First-principles data

[r2SCAN] Rb2PtC2 [P-3m1]: cell volume per atom = 26 Å³ per atom; vs observed: volume 26.08 Å³/atom (diffraction)
[LDA] Nb8C5N [Cmmm, #65]: average distance between C and its 6 nearest neighbours = 2.191 angstrom
[RPBE] MgCo6Si5Ge [P-6m2, #187] (remark: doubtful: it includes the strain energy of another functional's geometry): formation enthalpy = -0.4 eV/atom
[PBE] anosovite-type Ta3N5, (001) face, d_slab = 10.3 Å: γ_surf = 1.6 J/m2
[LDA] ordered Ga0.5Al0.5Sb [P3m1, #156]: lattice constant a = 4.294 angstrom, unit cell dimension c = 21.25 angstrom
[r2SCAN] ilmenite CoTiO3, (0001) face, d_slab = 9.3 Å: γ_surf = 1.0 J/m2
[r2SCAN+rVV10] ordered Sn0.75Ge0.25Se2 [P-3m1, #164], 2D sheet, 1 monolayer: ionization energy = 6.2 eV
[PBEsol] Zr2Fe [I4/mcm, #140], (101) face, d_slab = 6.3 Å: calculated energy band gap = 0.0 eV; vs observed: bulk Zr2Fe (I4/mcm): band gap 0 eV (a metal, no gap)
[PBE] Ge5Si [P3m1], (11-20) surface, 6.1 Å film, hydrogen-capped: slab thickness between the outermost non-H nuclei = 3.996 angstrom, shortest distance between non-H atoms = 2.411 angstrom
[PBE] RbKRhF6 [F-43m, #216], neutral F self-interstitial (F_i), supercell size: 36 atoms (remark: doubtful): density of states within about 0.4 eV of the Fermi energy = 0.460 states/eV per atom, spin polarization around the Fermi energy = -75.41 %
[PBEsol] rutile GeO2 [P42/mnm, #136], (100) face, d_slab = 17.7 Å: CBM depth below vacuum = 6.4 eV
[PBEsol] Ti3CuAl2 [P2/m], (001) surface, 20.4 Å film: vacuum work function = 4.2 eV
[PBEsol] ScCu3In2O6 [C2/m, #12], (010) face, d_slab = 14.8 Å: calculated direct band gap = 0.682 eV
[PBE+D3(BJ)] γ-GaSe [R3m, #160], 2D sheet, 3 layers thick (remark: doubtful): ionization energy = 5.2 eV; vs observed: GaSe (phase not stated): ionisation energy 5.4 eV
[LDA] GaAlP2 [P3m1], (11-20) surface, 9.7 Å film (remark: doubtful: it includes the strain energy of another functional's geometry): γ_surf = 0.9 J/m2
[PBE] Al3BAs4 [P-43m]: B0 = 77 GPa
[rev-vdW-DF2] ordered Sn0.5Ge0.5Se [Pmc21, #26], 2D sheet, 2 layers thick (remark: doubtful): CBM effective mass = 0.44 m_e
[r2SCAN] ordered Hf0.5Zr0.5N [P2/m, #10] (remark: doubtful: it includes the strain energy of another functional's geometry): formation enthalpy = -2.0 eV/atom
[LDA] ordered GaTe0.5Se0.5 [R3m, #160], 2D sheet, 1 monolayer (remark: doubtful): CBM depth below vacuum = 4.0 eV
[PBEsol] Zn4SSeTe2 [Cm, #8]: lattice constant a = 7.092 angstrom, b-axis length = 4.105 angstrom, unit cell dimension c = 13.57 angstrom, ρ = 5.359 g/cm^3, average nearest-neighbor distance ⟨dNN⟩ = 2.458 angstrom, average distance between Zn and its 4 nearest neighbours = 2.512 angstrom
[rev-vdW-DF2] MnBi2P2I2 [R-3m, #166]: cell volume per atom = 28 Å³ per atom
[PBEsol] HfZr2TiO8 [C222, #21], vanadium incorporated on the Zr sublattice, with 25% vanadium: lattice constant a = 5.502 angstrom, b-axis length = 10.30 angstrom, unit cell dimension c = 5.513 angstrom, mean dopant-site bond length (CN = 6) = 1.960 angstrom, volumetric strain based on volume per atom = -2.825 %
[LDA] Ta3NbN4O4 [Cm, #8], neutral N vacancy (V_N) (next to 2 Ta), relative to the pure elements, supercell of 36 atoms (remark: doubtful: it includes the strain energy of another functional's geometry): energy of formation = 4.5 eV
[SCAN] BiSb3Te6, neutral Te vacancy (site 6 of 6) in a sheet, 20-atom cell (remark: doubtful): ionization energy = 4.7 eV